DFT results

crystal & symmetry & case & lab value & theory & remark & result \\
\hline
D023 zirconium trialuminide (100) & I4/mmm & t_film = 4.0 Å & ZrAl3 (phase not stated): work function = 3.31 eV (1400 K, approximate) & DFT-r2SCAN & - & workfunction 4.00 eV \\
Ni1 P2 Zr1 (100) & P4/nmm & t_film = 3.6 Å & - & SevenNet-l3i5 (machine-learned potential) & - & E_surf 1.10 J/m2 \\
tetragonal SrZrO3 & I4/mcm & - & density = 5.3 g/cm³ (tetragonal perovskite, 1173 K, theoretical density), a = 5.85, c = 8.295 Å (tetragonal, high-temperature form, above 900 C) & DFT-r2SCAN & - & theoretical density 5.396 g/cc; mean nearest-neighbour (NN) spacing 2.198 Å; cell length a 5.778 Å; lattice constant c 8.365 Å; mean Zr–neighbor distance (6 nearest neighbors) 2.094 Å \\
β-trisilicon tetranitride (0001) & P6₃/m & t_film = 7.3 Å & Si3N4 (phase not stated): mean surface energy = 1.8 J/m² (clean powder surface) & DFT-r2SCAN & doubtful: it includes the strain energy of another functional's geometry & E_surf 3.04 J/m2 \\
KMg4AsO3 & P-6m2 & - & - & DFT-PBE & - & heat of formation -1.69 eV per atom \\
Al3 Ga1 O8 Zn2 & R3̄m & neutral oxygen vacancy (next to 3 Al and 1 Zn), supercell size: 28 atoms, reference: pure elements & - & MACE-MPA-0 (machine-learned potential) & - & defect formation enthalpy ΔHf 6.36 eV \\
wurtzite GaP & P63mc & (11-20) surface, 3.9 Å film & GaP (P63mc): band gap = 2.19 eV (nanostructure, film, 10 K, photoluminescence excitation) & DFT-PBE & - & calculated Eg (direct) 2.049 eV \\
Co1 Fe2 Ni1 (110) & P4/mmm & t_film = 6.2 Å & - & EAM (force field) & - & E_surf 1.67 J/m2 \\
NiPt & - & (110) film, about 8 Å thick ({100} on the underlying cubic axes), with Cu for the outermost Pt & - & DFT-PBEsol & - & workfunction 4.39 eV \\
P1 Ru2 Sb1 & Pmn2₁ & - & - & DFT-PBE & - & DOS within ~0.2 eV of EF 0.547 states/eV per atom \\
F4 Mg1 Zn1 & I4₁md & - & - & DFT-PBE & doubtful: it includes the strain energy of another functional's geometry & alloy formation enthalpy from the P42/mnm parent compounds ZnF₂ and MgF₂ 2.185 meV per atom \\
In1 Li2 Mg1 & I4/mmm & - & - & DFT-PBE & - & cell length a 4.750 Å; lattice constant c 6.712 Å; theoretical density 3.355 g/cc; mean nearest-neighbour (NN) spacing 2.908 Å; mean Li–neighbor distance (8 nearest neighbors) 2.908 Å \\
Li2 Nb1 O6 Ta1 & R3 & - & - & DFT-r2SCAN & - & B0 125 GPa \\
Pt1 Si1 Ti1 & Pnma & neutral silicon on the titanium site, supercell size: 24 atoms, reference: pure elements & - & DFT-PBE & doubtful: it includes the strain energy of another functional's geometry & defect formation enthalpy ΔHf 3.74 eV \\
Hf1 Si2 Ti1 (010) & P2₁/m & t_film = 5.6 Å & - & optB88-vdW & - & DOS within ~0.2 eV of EF 0.497 states/eV per atom \\
C2 Nb1 Si1 & P3m1 & molybdenum atom occupying a niobium lattice site (site 2 of 2), site fraction 1/8 & - & DFT-PBEsol & - & DOS within ~0.4 eV of EF 0.320 states/eV per atom \\
Ga1 In2 Te3 & P3̄m1 & - & - & MACE-MPA-0 (machine-learned potential) & - & heat of formation -0.30 eV per atom \\
berndtite (stannic sulfide) & P3̄m1 & isolated sheet, layer count 4 & SnS2 (P-3m1): electron affinity = 4.16 eV (single crystal, 300 K, slight surface contamination, possible band bending, XPS and IPES) & optB88-vdW & - & EA 5.39 eV \\
In1 Mo3 Se3 (0001) & P6₃/m & t_film = 6.7 Å & - & DFT-r2SCAN & - & workfunction 4.38 eV \\
Si4GeC3 & P-43m & P substituting for Ge, 1 in 4 & - & MACE-MPA-0 (machine-learned potential) & - & energy of substitution -1.10 eV \\
GaAl3N3P & P3m1 & neutral N vacancy (next to 1 Al and 3 Ga), 32-atom cell, from the pure elements & - & DFT-r2SCAN & doubtful: it includes the strain energy of another functional's geometry & defect formation enthalpy ΔHf 3.41 eV \\
β-mercury(II) sulfide (110) & - & t_film = 16.6 Å & - & DFT-PBE & doubtful: it includes the strain energy of another functional's geometry & E_surf 0.17 J/m2 \\
Ti₂CSn MAX phase & - & antimony atom occupying a tin lattice site, site fraction 1/8 & - & MACE-MPA-0 (machine-learned potential) & - & energy of substitution -0.06 eV \\
Al1 Co1 O3 & R3̄ & - & - & PBEsol0 & - & calculated widest DOS gap near the Fermi level EF 5.136 eV; calculated occupied-unoccupied gap 5.136 eV \\